We ran HSE06 hybrid DFT on K2AcIO6 (Fm-3m) and found that its computed min. direct gap is 4.58 eV, its computed Eg (with SOC) is 4.57 eV and its computed SOC-corrected minimum direct gap is 4.60 eV.
When Ra2MoF8 (C2/m) is calculated with HSE06 hybrid DFT, the computed min. direct gap is 2.31 eV.
When Mn(PO4)(OH) (P-1) is calculated with HSE06 hybrid DFT, the computed min. direct gap is 2.66 eV.
When AgTiF6 (C2/m) is calculated with HSE06 hybrid DFT, the computed min. direct gap is 3.14 eV.
When BaCa2RhO5 (Immm) is calculated with HSE06 hybrid DFT, the computed min. direct gap is 1.58 eV.
We ran r²SCAN+rVV10 on Sr8Sb5I (I-4) and found that its computed min. direct gap is 1.60 eV and its computed Eg (with SOC) is 1.43 eV.
When Ca4Al6PoO12 (I-43m) is calculated with r2SCAN meta-GGA, the computed min. direct gap is 3.24 eV and the computed Eg (with SOC) is 2.71 eV.
When Sr2Al2GeO7 (P2_1) is calculated with HSE06 hybrid DFT, the computed min. direct gap is 5.57 eV and the computed Eg (with SOC) is 5.37 eV.
We ran r2SCAN meta-GGA on LiCuNpS3 (Cmcm) and found that its computed min. direct gap is 1.05 eV and its computed Eg (with SOC) is 0.92 eV.
We ran r²SCAN+rVV10 on C6H8MnO4 (C2/c) and found that its computed min. direct gap is 3.26 eV.
When CuZn2Ta2O8 (C2/c) is calculated with HSE06 hybrid DFT, the computed min. direct gap is 3.37 eV and the computed Eg (with SOC) is 3.37 eV.
When Rb2CoPt2Se4 (C2/m) is calculated with HSE06 hybrid DFT, the computed min. direct gap is 1.86 eV and the computed Eg (with SOC) is 1.57 eV.
We ran HSE06 hybrid DFT on Rb2KCrH6 (Fm-3m) and found that its computed min. direct gap is 5.12 eV.
When C7H11N3O (P21/m) is calculated with HSE06 hybrid DFT, the computed min. direct gap is 5.49 eV and the computed Eg (with SOC) is 5.43 eV.
When NH4SnBr3 (R3) is calculated with HSE06 hybrid DFT, the computed min. direct gap is 2.32 eV, the computed Eg (with SOC) is 1.89 eV and the computed SOC-corrected minimum direct gap is 2.05 eV.
When Cu2ZnGeSe2S2 (Fmm2) is calculated with HSE06 hybrid DFT, the computed min. direct gap is 1.14 eV and the computed Eg (with SOC) is 1.13 eV. Experimentally, Cu2ZnGeSe2S2 (alloy, I-4) has a band gap of 1.69 eV (film, external quantum efficiency edge).